First-principles data

Q: What does r2SCAN meta-GGA give for a (110)-oriented surface of Ba-Sr-Cu compound BaSr₃Cu₂ [C2/m] (4.2 Å thick)?
A: The calculated energy band gap is 0.00 eV.

Q: What does r2SCAN meta-GGA give for a Cl_{Se} center (next to 1 Mn, 1 Nb and 2 V) in niobium vanadium manganese selenide NbVMnSe₄ [P1] (1 in every 16 substituted) (remark: doubtful: the cells may differ in a second way, such as a distortion that only some of them made, so their differences needn't come from the stated change)?
A: The substitutional energy is -0.53 eV.

Q: What does DFT (PBEsol) give for P substituting for N (3-fold site) in BaN3Cl [P21/m] (1 in 18) (remark: doubtful: it relaxed to a cell whose proportions differ from the given one's by over 8%)?
A: The substitutional energy is 1.13 eV.

Task: estimate the DFT (PBEsol) result for a neutral V_{Cu} center in Ru-Cu-Al compound RuCuAl₆ [P2/m] (32-site supercell).
Answer: electronic DOS in a window of about ±0.4 eV centered on the Fermi energy 0.435 states/eV per atom

Q: What does DFT (PBEsol) give for a (110)-oriented surface of Ca-Mg-In compound Ca₃MgIn₄ [P4/mmm] (5.3 Å thick) (remark: doubtful: the cells may differ in a second way, such as a distortion that only some of them made, so their differences needn't come from the stated change)?
A: The work function is 3.12 eV.

Task: estimate the DFT (PBEsol) result for the Sr-Ag-Al compound SrAg₂Al₃ [P6/mmm].
Answer: electronic DOS in a window of about ±0.4 eV centered on the Fermi energy 0.283 states/eV per atom

Task: estimate the r2SCAN meta-GGA result for a (001)-oriented surface of calcium copper phosphide CaCu₄P₂ [P4₂/mnm] (9.4 Å thick).
Answer: average nearest-neighbor distance 2.374 angstrom, distance between the top and bottom atomic planes of the slab 7.844 angstrom and minimum nearest-neighbour distance 2.259 angstrom

Task: estimate the r²SCAN+SOC result for the La-In-Ga compound La₄InGa₂ [R3̄m].
Answer: electronic DOS in a window of about ±0.4 eV centered on the Fermi energy 0.890 states/eV per atom

Q: What does DFT-LDA give for a Cd_{Au} center in Au-Ag compound AuAg [P6̄m2] (dopant: Cd, 12.5%)?
A: The electronic DOS in a window of about ±0.4 eV centered on the Fermi energy is 0.278 states/eV per atom.

Q: What does r2SCAN meta-GGA give for a Pb_{P} center in Ru₂As₃P [Pm] (1 in every 4 substituted)?
A: The unit-cell edge length a is 5.449 angstrom, the unit-cell edge length b is 3.001 angstrom, the unit-cell edge length c is 6.184 angstrom, the average distance from the impurity site to the 4 nearest atoms is 2.652 angstrom and the lattice volume change on a per-atom basis is 3.532 %.

Task: estimate the HSE06 hybrid DFT result for the cobalt iron silicide Co₂FeSi [Fm3̄m].
Answer: electronic DOS in a window of about ±0.4 eV centered on the Fermi energy 0.114 states/eV per atom, spin polarization near EF 99.86 % and maximum spin magnetic moment on a single atom 3.314 μ_B
In experiments on Co2FeSi (Fm-3m), the ordered moment is 2.6 μB (L2_1 full Heusler, for Fe, 300 K, XMCD at L2).

Task: estimate the v2-sregTM result for the silver tin indium telluride AgSn₂InTe₄ [P2/m].
Answer: electronic DOS in a window of about ±0.4 eV centered on the Fermi energy 0.367 states/eV per atom

Q: What does r2SCAN meta-GGA give for a Se_{Ir} center in rutile IrO₂ (dopant: Se, 25%)?
A: The unit-cell edge length a is 4.527 angstrom and the unit-cell edge length c is 3.166 angstrom.

Q: What does r2SCAN meta-GGA give for Sc14Hf14Ir19Pd2 [P1] (close pair)?
A: The electronic DOS in a window of about ±0.4 eV centered on the Fermi energy is 0.362 states/eV per atom.

Task: estimate the r2SCAN meta-GGA result for a (010)-oriented surface of chromium oxide Cr₂O₃ [Immm] (5.8 Å thick) (remark: not the ground state).
Answer: calculated energy band gap 0.47 eV
Experiment gives bulk Cr2O3 (eskolaite, R-3c) a band gap of 3.5 eV.

Q: What does DFT-LDA give for a neutral V_{Sc} center (14-fold site) in scandium phosphide Sc₃P [Pnma] (32-site supercell)?
A: The electronic DOS in a window of about ±0.4 eV centered on the Fermi energy is 1.222 states/eV per atom.